B2 AlRu in Pm-3m was studied in DFT (PBEsol), where its elastic Debye temperature equals 531.2 K. Within DFT (PBEsol), half-Heusler lithium zinc nitride (+1.5% biaxial strain in the (111) plane) is found to have a lowest optical phonon at the zone centre (negative if imaginary) of 316.0 cm⁻¹, a mean lattice thermal conductivity at 300 K of 12.79 W/(m K), a lattice thermal conductivity across the c axis at 300 K of 12.51 W/(m K), a lattice thermal conductivity along the c axis at 300 K of 13.36 W/(m K) and a mean lattice thermal conductivity at 300 K with a single isotope of each element of 14.49 W/(m K). GaBNP in P3m1 (+3.6% biaxial strain in the (0001) plane, other dimensions held) was studied in GW (G0W0@PBE), where its computed band gap equals 1.23 eV. When Pt (Fm-3m) is measured, the volume is 15.09 Å³/atom (diffraction). Within PET-OMAD-S (machine-learned potential), platinum (Pt) in Fm-3m, no. 225 is found to have a volume of 15.0 Å³/atom.